DFT results

PET-OMAD-S (machine-learned potential) predicts that Cd$_{2}$ZnS$_{3}$ (#156) has an average volume per atom of 23 Å^3/atom. PW91 predicts that rock-salt CaO (Fm-3m) has an average volume per atom of 14 Å^3/atom. In the lab, it shows a volume of 13.94 Å³/atom (298 K, diffraction). LDA predicts that ordered In$_{0.5}$Ga$_{0.5}$N (#115) has a formation energy from the elements of -0.5 eV atom⁻¹. GW (G0W0@PBE) gives GaAl2N3 (P-3m1) a calculated band gap of 4.3 eV. Measurements on GaAl2N3 (alloy, P63mc) find a band gap of 4.87 eV (film, optical transmittance and reflectance). HSE06@PBE gives BN (Fmm2) (+3% biaxial strain in the (010) plane) a calculated band gap of 4.4 eV. In the lab, unstrained BN (hexagonal, P63/mmc) shows a band gap of 6.5 eV (approximate). r²SCAN gives Zr (Fm-3m) an electron-phonon coupling strength λ of 1.318 and a mean free path of electrons at 300 K of 1.927 nm. When Zr (hcp, P63/mmc) is measured, the electron–phonon coupling constant is 0.41. WC predicts that ordered Ta$_{0.5}$Nb$_{0.5}$Mo (#225) has a mean density of states in a window of roughly ±0.2 eV centred on E$_{F}$ of 0.587 states/eV per atom and an average v$_{F}$ of 8.050 10⁵ m/s. PET-OMAD-S (machine-learned potential) gives NbO (Pm-3m) (at 6 GPa) a G$_{Hill}$ of 125.2 GPa, a Young's modulus (Voigt–Reuss–Hill average) of 324.5 GPa, an elastic stiffness constant C$_{11}$ of 533.7 GPa, an elastic stiffness constant C$_{12}$ of 130.6 GPa, an elastic stiffness constant C$_{44}$ of 90.15 GPa and a VRH Poisson's ratio of 0.296. optB88-vdW gives CsCl-type CoAl (+2% uniaxial strain along [001], other dimensions held) (remark: doubtful) an average v$_{F}$ of 2.793 10⁵ m/s. GGA-PBE gives rock-salt SrSe (Fm-3m) a calculated band gap of 2.2 eV. Experimentally, it has a band gap of 3.81 eV (NaCl structure, 2 K, indirect, X-Gamma). GGA-PBEsol predicts that tetragonal BaO$_{2}$ (remark: doubtful) has an α$_{c}$ at 300 K of 7.098 ppm/°C. GGA-PBEsol predicts that YPd$_{2}$Si$_{2}$ (#139) (remark: without LO-TO splitting) has a highest phonon wavenumber at q = 0 (without LO–TO splitting) of 452 cm⁻¹.